Simulation summary

[r2SCAN meta-GGA] CrNi5 intermetallic (P4/mmm), (101)-oriented surface, 9.5 Å film (remark: doubtful): theoretical band gap = 0.00 eV
[MS-PBEl] Pt2CuGa intermetallic (I4/mmm): theoretical band gap = 0.00 eV
[DFT (PBEsol)] TiV2N (P4/nmm), (100) surface, 9.0 Å film: theoretical band gap = 0.00 eV
[HSE06 hybrid DFT] Mn3Co intermetallic (I4/mmm), (100)-oriented surface, 3.5 Å film: theoretical band gap = 0.00 eV
[r2SCAN meta-GGA] AuAgIn intermetallic, (001) film, about 9 Å thick: theoretical band gap = 0.00 eV
[HISS] YZnAsO (R-3m), (11-20) surface, 5.9 Å film: theoretical band gap = 1.99 eV; vs observed: bulk YZnAsO (P4/nmm): band gap 1.9 eV (optical)
[HSEsol] palladium boride (Pd2B) (Pnnm): theoretical band gap = 0.00 eV
[HSE06 hybrid DFT] indium gallium phosphide (InGaP2) (Pmc2_1): theoretical band gap = 1.85 eV; vs observed: InGaP2 (phase not stated): band gap 1.83 eV (p-type)
[HSE06 hybrid DFT] Ni4Zn intermetallic (I4/m): theoretical band gap = 0.00 eV
[DFT (PBEsol)] hafnium vanadium oxide (HfVO4) (C2/m), (100)-oriented surface, 6.0 Å film: theoretical band gap = 0.35 eV
[vdW-DF-cx] PbSnCdSe3 (C2): theoretical band gap = 0.00 eV
[HSE06 hybrid DFT] Sc3PdGa2 intermetallic (P4/mmm), (101)-oriented surface, 9.4 Å film: theoretical band gap = 0.00 eV
[r2SCAN+rVV10] Na2AgBi3ZrS8 (C2/m): theoretical band gap = 1.35 eV
[r2SCANh] Sn3GeO6 (R3): theoretical band gap = 3.47 eV
[SCAN] Ca3N2 (R-3c): theoretical band gap = 1.12 eV; vs observed: Ca3N2 (α, anti-bixbyite, Ia-3): band gap 1.55 eV
[HSE12s+SOC] TiTaZnC, (11-20) film, about 9 Å thick (on the ordered crystal's own axes), with Zr for the outermost Ti: theoretical band gap = 0.00 eV